When trigonal Se (P3221) (-2% uniaxial strain along [0001]) is calculated with r2SCAN+rVV10 (remark: doubtful: it relaxed to a cell whose proportions differ from the given one's by over 8%), the cell volume per atom is 27 A^3/atom. As measured, unstrained Se (P3121) has a volume of 26.10 Å³/atom (diffraction).
We ran r2SCAN on In$_2$NiCuAg$_4$ (Pmm2) and found that its cell volume per atom is 17 A^3/atom.
When CuAl (P$\bar{6}$m2) ((0001) in-plane biaxial strain of +2.4%) is calculated with r2SCAN, the cell volume per atom is 14 A^3/atom. Measurements on unstrained CuAl (C2/m) find a volume of 14.03 Å³/atom (diffraction).
When hexagonal GeSb4Te7 (P-3m1) (+0.5% uniaxial strain along [0001]) is calculated with rev-vdW-DF2, the cell volume per atom is 32 A^3/atom.